[PBE+D3(BJ)] monoclinic Mg2ClBr3 (P2/m): mean spacing of neighbouring layers = 6.216 Å
[PBEsol] orthorhombic FeNiB (Fmmm), (1 1 0) face, 3.6 Å thick film: net magnetic moment μ = 0.77 Bohr magnetons per atom
[WC] MgZn2Te3 (Imm2), (100) surface, 10.9 Å film (remark: doubtful: it includes the strain energy of another functional's geometry): E_surf = 0.39 J/m²
[PBE] orthorhombic BaSrCuO3 (Imm2), (0 1 0) face, 6.0 Å thick film: calculated bandgap energy = 0.00 eV
[PBE] InGaP2 (Pmn21), Si substituting for Ga, under -2.25% of biaxial strain in the (001) plane, 1 in 8: substitutional energy = 1.42 eV
[optB88-vdW] rhombohedral LiAgReI6 (R3), sheet, 1L: EA = 5.39 eV
[PET-OMat-S+D3(BJ) (machine-learned potential)] monoclinic WSeTe (Pm), sheet, 1L: E_form = -0.18 eV/atom
[PET-OMat-S (machine-learned potential)] cubic Mg3ZnS4 (P-43m): E_form = -1.26 eV/atom
[WC] hexagonal NbMoS4 (P-6m2), N-on-S substitution (NS) (next to 3 Nb), biaxial ε∥ = +3% on (0001), 25% N: DOS within ~0.4 eV of EF = 0.142 states/eV per atom
[r2SCAN+rVV10] monoclinic TaSn3Se8 (C2/m), sheet, 1L: electron work function = 5.64 eV
[PBEsol] monoclinic In5P2As3 (Cm), neutral In antisite on the As site (InAs) (site 3 of 3), simulation box of 30 atoms (remark: doubtful: the moment doesn't fit the electron count, so bands are partly filled on this k-mesh): net spin magnetic moment per cell = 0.533 μ_B, maximum local spin moment = 0.079 μ_B
[PBE+U] tistarite (titanium sesquioxide), (10-11) face, 8.3 Å thick film: DOS within ~0.2 eV of EF = 0.268 states/eV per atom
[PBE] hexagonal Li2Co3NbO8 (P63mc), neutral Nb antisite on the Co site (NbCo), simulation box of 28 atoms: net spin magnetic moment per cell = 6 μ_B, maximum local spin moment = 2.465 μ_B
[PET-OMAD-S (machine-learned potential)] In3Ga2As5 (Cm) (remark: without LO-TO splitting): top zone-centre optical mode = 246 cm⁻¹ [measured: In0.6Ga0.4As (alloy, F-43m): highest zone-centre phonon 255 cm⁻¹ (far-infrared reflectivity)]
[PET-OMAD-S (machine-learned potential)] cubic SrPtSi (P213), neutral Si-site vacancy (VSi), 24-atom supercell, referenced to the pure elements: defect formation enthalpy ΔHf = 2.58 eV
[PET-OMat-S (machine-learned potential)] cubic Cu4Zr3Pd (Im-3m) (remark: doubtful: the cell and its end members may not have kept one structure): mixing enthalpy with respect to Pm-3m CuZr and Pm-3m CuPd = 8.716 meV atom⁻¹
[HSE06@PBE] rhombohedral Li2HCl (R-3m), (10-10) face, 6.7 Å thick film: VBM depth below vacuum = 5.54 eV
[GFN1-xTB (tight binding)] Mo2S3Se (Pmn21), Sb substituting for Mo (next to 3 S and 3 Se), 25% Sb (remark: doubtful: it relaxed to a cell whose proportions differ from the given one's by over 8%): calculated electronic gap between occupied and empty levels = 0.000 eV
[HSE06@PBE] orthorhombic SnSiO4 (Cmmm), (0 1 0) face, 9.8 Å thick film: EA = 5.47 eV
[r²SCAN] rhombohedral TlYS2 (R-3m), neutral interstitial Cu atom (Cu_i), 28-atom supercell, referenced to the pure elements: defect formation enthalpy ΔHf = 1.98 eV
[PET-OMAD-S (machine-learned potential)] monoclinic Ca6AuMg (C2/m), (1 0 0) face, 11.8 Å thick film: E_surf = 0.32 J/m²
[PBEsol] trigonal Te (P3121), (0001) surface, 6.0 Å film: slab thickness between the outermost nuclei = 3.446 Å
[PBE] orthorhombic WIrO4 (Cmmm): calculated bandgap energy = 0.00 eV
[r2SCAN+rVV10] Sb4SSe3Te2 (Cm), sheet, 2 layers: cleaving energy = 0.36 J/m²